Computed values

| formula | symmetry | method | V/N [Å³/atom] | expt. |
|---|---|---|---|---|
| L21 Ni2MnIn | - | AM05 | 13.4 | volume 13.96 Å³/atom (diffraction) |
| CSiO4 | Cmmm | DFT (PBE) | 8.3 | - |